First-principles data

HSE gives rutile magnesium fluoride a calculated band gap of 9.47 eV. When MgF2 (P42/mnm) is measured, the band gap is 12.4 eV (reflectance). r²SCAN predicts that orthorhombic InNi5La12 in Immm (without spin polarization) has a ΔE_f of -0.28 eV atom⁻¹. r²SCAN predicts that the (01-18) surface of Y4Cd3In in R-3m has a work function of 3.72 eV. r²SCAN gives tetragonal Ag8Rh in I4/mmm a total magnetic moment per atom of 0.00 Bohr magnetons per atom. r²SCAN predicts that triclinic BiLi2Te3 in P-1 has a bulk modulus K of 20 GPa. r²SCAN gives a (010)-oriented surface of orthorhombic yttrium sesquitelluride (Y2Te3) in Fddd a surface energy γ of 0.39 J/m^2. HSE gives rhombohedral MgCa3O4 in R-3m a calculated smallest direct gap of 6.01 eV. r2SCAN+DMFT at 600 K with a fixed double counting gives orthorhombic MnMoHf in Imma (double counting: fixed, kelvin: 600) a proportion of states on the magnetic ions at the poorer edge of the DMFT band gap, defined as 0 if the gap is absent or set by a broad band of 0.00 %. r2SCAN+rVV10 predicts that orthorhombic CdLuCsTe3 in Cmcm has a ΔE_f of -1.24 eV atom⁻¹. r²SCAN gives rhombohedral Al3NaCs2F12 in R-3m a density ρ of 3.82 g cm⁻³, a formation energy with respect to competing phases of -28 meV per atom and a crystal binding energy relative to isolated atoms of 4.99 eV atom⁻¹. r2SCAN+rVV10 gives the (010) surface of ScAlSe3 in Ama2 a surface energy γ of 0.08 J/m^2. r²SCAN gives WC-type molybdenum monocarbide a fully quasi-harmonic mean linear thermal expansivity at T = 300 K computed with r2SCAN of 4.1 ppm/°C, an absolute ratio of negative- to positive-Grüneisen mode contributions to thermal expansion at 300 K, calculated with r²SCAN of 0.00 %, a minimum eigenvalue of the thermal expansion tensor at T = 300 K calculated with r2SCAN of 3.7 ppm/°C and a largest principal value of the r²SCAN thermal expansion tensor at 300 K of 4.2 ppm/°C. Experiment gives MoC (phase not stated) a linear thermal expansion coefficient of 5.95 10⁻⁶/K (273 to 1073 K). r2SCAN+rVV10 gives tetragonal YTe2 in P4/nmm an elastic shear modulus of 27.8 GPa and a Young's modulus of elasticity of 73 GPa. r2SCANh gives chalcopyrite MgSiP2 in I-42d a total magnetic moment per atom of 0.00 Bohr magnetons per atom. HSE gives triclinic copper(II) hexafluoroantimonate (CuSb2F12) in P-1 a calculated smallest direct gap of 4.55 eV and a calculated E_g (with SOC) of 4.54 eV. r²SCAN gives PuNi3-type Fe3Th in R-3m a V/N of 16.4 Å³ per atom. As measured, Fe3Th (R-3m) has a volume of 16.27 Å³/atom (diffraction).